Computed values

Crystal, Symmetry, Method, ion-clamped dielectric constant from the HSE06 hybrid functional, observed
K2Hf(BO3)2, P-3, "HSE06, on the structure from r2SCAN", 2.70, -
BiB3O6, P2/c, "HSE06, on the structure from r2SCAN", 3.26, "BiB3O6 (monoclinic, C2): electronic permittivity 2.9 (single crystal, along b, 300 K, polarized IR reflectivity)"
LiBaF3, Pm-3m, "HSE06, on the structure from r2SCAN", 2.44, -
Zn2PO4, P-1, "HSE06, on the structure from r2SCAN", 2.86, -
La2GeF2, P-3m1, "HSE06, on the structure from r2SCAN", 9.04, -
CsZnAuCl4, C2, "HSE06, on the structure from r2SCAN+rVV10", 2.75, -
KSbTe2, R-3m, "HSE06, on the structure from r2SCAN+rVV10", 11.71, -
NaTaO3, R-3, "HSE06, on the structure from r2SCAN", 3.35, -
CaB2C2, I4/mcm, "HSE06, on the structure from r2SCAN", 10.68, -
NaBO2, R-3c, "HSE06, on the structure from r2SCAN", 2.33, -
RbAu3Se2, P-3m1, "HSE06, on the structure from r2SCAN", 5.47, -
MgHfF6, R-3, "HSE06, on the structure from r2SCAN", 1.92, -
RbSn2Cl5, I4/mcm, "HSE06, on the structure from r2SCAN+rVV10", 3.83, -
Cs2RbLuF6, Fm-3m, "HSE06, on the structure from r2SCAN", 2.08, -
NiPtS2, Pmmm, "HSE06, on the structure from r2SCAN", 10.47, -
Na3AlF6, Fm-3m, "HSE06, on the structure from r2SCAN+rVV10", 1.79, -
Ag2Mo3O9(SeO3), P21/c, "HSE06, on the structure from r2SCAN", 4.37, -
K4Ba5W7O28, P-4, "HSE06, on the structure from r2SCAN", 2.89, -
BeP2O6, C2221, "HSE06, on the structure from r2SCAN+rVV10", 2.17, -
hexagonal LiZnSb, -, "HSE06, on the structure from r2SCAN+rVV10", 13.63, -
BeAs2, C2221, "HSE06, on the structure from r2SCAN", 8.81, -
Na2O2, P-62m, "HSE06, on the structure from r2SCAN+rVV10", 2.29, -
Zn2(HPO3)2·5H2O, P-1, "HSE06, on the structure from r2SCAN", 2.28, -
LiScTe2, P-3m1, "HSE06, on the structure from r2SCAN+rVV10", 8.79, -